We ran HSE06 hybrid DFT on Ag3PS4 (C2) and found that its theoretical band gap is 2.5 eV. As measured, Ag3PS4 (Pmn21) has a band gap of 2.43 eV (powder, diffuse reflectance).
When OsFe3N4 (I-42m, tetragonal) is calculated with r2SCAN meta-GGA, the ρ_calc is 7.50 g/cm3, the cohesive energy Ec is 5.07 eV atom⁻¹ and the density of states at the Fermi level is 0.296 per eV per atom.
When VF3 (P21/c, monoclinic) is calculated with r2SCAN meta-GGA, the volume per atom is 12 Å³ per atom. Experimentally, VF3 (R-3c) has a volume of 12.95 Å³/atom (diffraction).
We ran r²SCAN+rVV10 on Ca3SbBr6 (P-3m1, trigonal) and found that its volume per atom is 33 Å³ per atom.
When TcAl4 (Im-3m) is calculated with r2SCAN meta-GGA, the total magnetic moment per atom is 0.0 μB per atom.
When Ca2GeSiN4 (Pbca, orthorhombic) is calculated with r2SCAN meta-GGA, the enthalpy of formation is -1.1 eV atom⁻¹.
When SiN (Cmc21, orthorhombic) is calculated with derived from the RPA on formation and cohesion (on PBEsol's orbitals), the RPA formation energy per N atom is -1.73 eV.
We ran r2SCAN meta-GGA on OsGd2O7 (Cmcm, orthorhombic) and found that its theoretical band gap is 0.7 eV.
We ran r²SCAN+rVV10 on NbTaHfO7 (P1, triclinic) and found that its ρ_calc is 9.32 g/cm3, its formation energy ΔEcp relative to the most competing phases is 41 meV per atom and its cohesive energy Ec is 7.42 eV atom⁻¹.
When Tm3Ag7In2 (P-3m1) is calculated with GGA-PBE, the enthalpy of formation is -0.3 eV atom⁻¹.
We ran r²SCAN+rVV10 on AlGaPoTe4 (I-4, tetragonal) and found that its enthalpy of formation is -0.4 eV atom⁻¹.
We ran r²SCAN+D4 on ClO (P-1) and found that its enthalpy of formation is 0.1 eV atom⁻¹.